{"formula": "L10 CuNi", "sg": "P4/mmm", "xc": "PBE", "cell volume per atom [Å3/atom]": 11.4}
{"formula": "WSSe", "case": "nanosheet, uniaxially strained in-plane by +3%, normal to a shortest lattice vector", "xc": "RPBE", "ionization energy [eV]": 5.26}
{"formula": "titanium vanadium oxide (TiVO₄)", "sg": "P2", "xc": "PBE", "DOS near E_F (about ±0.4 eV) [states/eV per atom]": 0.307, "maximum local spin moment [Bohr magnetons]": 0.930}
{"formula": "ordered AlSe₀.₅S₀.₅", "sg": "R3m", "xc": "PET-OMat-S+D3(BJ) (machine-learned potential)", "remark": "without LO-TO splitting", "highest Γ-point phonon frequency [cm-1]": 470}
{"formula": "barium gold selenide (BaAu₂Se₂)", "sg": "I4/mmm", "xc": "PBE+D3(BJ)", "remark": "doubtful: it includes the strain energy of another functional's geometry", "heat of formation [eV atom⁻¹]": -0.65}
{"formula": "ruthenium niobium vanadium nitride (Ru₂NbVN₄)", "sg": "Cm", "xc": "PBE", "cell volume per atom [Å3/atom]": 10.0}
{"formula": "scandium indium nitride (Sc₅InN₆)", "sg": "P2/m", "case": "(001) biaxial strain, ε = +1.6%", "xc": "PBEsol", "maximum first-shell bond length around nitrogen [Å]": 2.343, "strain component in the direction normal to (001) [%]": -0.761}
{"formula": "SnS", "sg": "Pnma", "experiment": "bulk modulus 36.6 GPa (synchrotron powder XRD under pressure)", "xc": "PBEsol", "bulk modulus B_0 [GPa]": 38}
{"formula": "BiNaF₂Br₂", "sg": "P4mm", "case": "(001) biaxial strain, ε = +2%", "xc": "PBEsol", "wavenumber of the lowest-lying optical phonon at the Brillouin zone centre (negative if imaginary) [cm-1]": 19.83}
{"formula": "B1 NbC", "xc": "PBE", "remark": "doubtful", "average electron speed at the Fermi level [10⁵ m/s]": 8.185}
{"formula": "Nb3Cu", "sg": "Pm-3m", "xc": "PBEsol", "heat of formation [eV atom⁻¹]": 0.14}
{"formula": "zirconium platinum selenide (ZrPtSe₄)", "sg": "P2/m", "case": "under +2.25% shear between [001] and [010]", "xc": "SevenNet-0+D3(BJ) (machine-learned potential)", "wavenumber of the lowest-lying optical phonon at the Brillouin zone centre (negative if imaginary) [cm-1]": -27.21}